Computed values

formula; symmetry; system; method; remark; result; expt.
cubic RbMgF3; -; -; GGA-PBEsol; -; electron effective mass 0.46 electron masses; -
VO2(R); -; -2.4% isotropic strain within the (110) plane; DFT-LDA; -; "density of states within about 0.2 eV of the Fermi level 0.570 states/eV per atom; spin polarisation near the Fermi level 50.17 %; largest spin moment on one atom 0.974 μB"; -
In4AlP4As; Imm2; -; HSE; -; calculated smallest direct gap 1.335 eV; -
VNbN2; P3m1; -; GGA-PBEsol; -; "density of states within about 0.2 eV of the Fermi level 0.524 states/eV per atom; mean Fermi velocity 2.739 10⁵ m/s"; -
Zr4CdSnC2; P-6m2; -; SevenNet-l3i5 (machine-learned potential); -; lowest optical phonon at the zone centre (negative if imaginary) 48.90 cm⁻¹; -
W3MoO12; Pmm2; +1.5% uniaxial strain parallel to [001]; HSE06@PBE; -; calculated smallest direct gap 2.007 eV; -
Co; Fm-3m; -; RPBE; -; magnetic moment 1.70 μB per atom; saturation moment per atom = 1.7 μB (close-packed cubic)
Mg2Si; Fm-3m; -; BLYP+D3(BJ); -; "shear modulus (Hill average) 54.14 GPa; Young's modulus (Hill average) 127.0 GPa; elastic constant C11 136.1 GPa; elastic constant C12 29.16 GPa; elastic constant C44 54.58 GPa"; shear modulus = 47.6 GPa (single crystal, isotropic average of measured single-crystal elastic constants), Young's modulus = 120 GPa (antifluorite), C11 = 121 GPa (300 K), C12 = 22 GPa, C44 = 46.4 GPa (300 K)
GaBP2; P3m1; +2% uniaxial strain along [0001]; HSE06@PBE; -; calculated smallest direct gap 1.873 eV; -
KBeMnF6; P21/m; -; PBE+U; -; "lattice constant a 7.002 Å; lattice constant b 5.390 Å; lattice constant c 7.079 Å; β of the conventional cell 117.3 °"; -
Fe2Co6NiSi3; I4/mmm; -1% uniaxial strain parallel to [100]; MACE-MPA-0 (machine-learned potential); -; volume 10.9 Å³ per atom; -
Sr3SO6; -; two-dimensional crystal; PBE0@PBE; -; calculated band gap 4.81 eV; -
In2Ga5P2Sb5; Cm; -; PBE+D3; doubtful: it includes the strain energy of another functional's geometry; formation energy -0.17 eV per atom; -
Li2CoSe2; P-4m2; -; HSEsol; not the ground state; largest spin moment on one atom 2.543 μB; -
Cu2CdGeTe4; I-4; (110) biaxial strain, ε_∥ = +1.5%, ε_⊥ = 0; GGA-PBE; -; "energy relative to the unstrained cell 4.151 meV/atom; mean in-plane stress, positive in tension 1.448 GPa"; -
CsRbClI; P4mm; -2.4% isotropic strain within the (001) plane; DFT-LDA; -; electron effective mass 0.36 electron masses; -
Ge6Si5C; P3m1; pressurized to 20 GPa; GGA-PBEsol; -; change in volume -15.29 %; -
GeSi3O8; Fmm2; -; rigid-ion Morse (force field); -; volume 18.6 Å³ per atom; -
LiYCu4; F-43m; -0.75% uniaxial strain along [110]; DFT-LDA; -; volume 13.9 Å³ per atom; -
MgBi2SnO6; Cm; -; r²SCAN; -; electron effective mass 0.63 electron masses; -
ScIn2AlO6; R3; cell parameters taken from ScGa2AlO6; GGA-PBE; -; electron effective mass 0.39 electron masses; -
CoAl; R-3m; spins alternating (10-11) planes; GGA-PBE; -; volume 12.2 Å³ per atom; -
MgGa2O4; R3m; -; GGA-PBEsol; -; volume 10.3 Å³ per atom; -
LiAsF6; R-3; -3% uniaxial strain parallel to [11-20]; LDA (VWN); -; calculated band gap 4.98 eV; -
1T-TiSe2; -; -; r2SCAN+rVV10; -; "density of states within about 0.2 eV of the Fermi level 0.245 states/eV per atom; mean Fermi velocity 3.940 10⁵ m/s"; -
EuSiSb2; P3m1; -; GGA-PBEsol; -; magnetic moment 1.95 μB per atom; -
Na2O; P6_3/mmc; -; GGA-PBE; -; "density 2.505 g/cm³; mean distance to the nearest neighbour 2.417 Å; lattice constant a 3.907 Å; lattice constant c 6.215 Å; mean distance from the O site to its 3 nearest neighbours 2.256 Å"; Na2O (Fm-3m): density = 2.39 g/cm³ (298 K)
B2 TiRu; Pm-3m; pressurized to 2.5 GPa; GGA-PBEsol; -; calculated band gap 0.00 eV; TiRu (B2, Pm-3m) at ambient pressure: band gap = 0 eV (a metal, no gap)
BiPSTe2; R3m; -; DFT-LDA; -; bulk modulus 42 GPa; -
LiPtAuGa; F-43m; -; WC; -; "density of states within about 0.2 eV of the Fermi level 0.329 states/eV per atom; mean Fermi velocity 10.03 10⁵ m/s"; -
LaAlGe; I4_1md; -; GGA-PBE; doubtful; density of states within about 0.2 eV of the Fermi level 0.232 states/eV per atom; -
CrTi3HfN5; I4mm; -; PET-OMat-S (machine-learned potential); -; lowest optical phonon at the zone centre (negative if imaginary) 93.86 cm⁻¹; -